Computed values

tetragonal PbO (space group #129) by PBE+D3 → calculated Eg^dir 2.18 eV; vs lab value: smallest direct gap 2.84 eV (300 K, optical absorption)
alpha-NiS (space group #194) by PBE0 → calculated Eg^dir 3.26 eV
monoclinic BaKB5O9 (space group #14) by vdW-DF-cx → calculated Eg^dir 5.28 eV
rhombohedral RbClO3 (space group #160) by BEEF-vdW → calculated Eg^dir 5.44 eV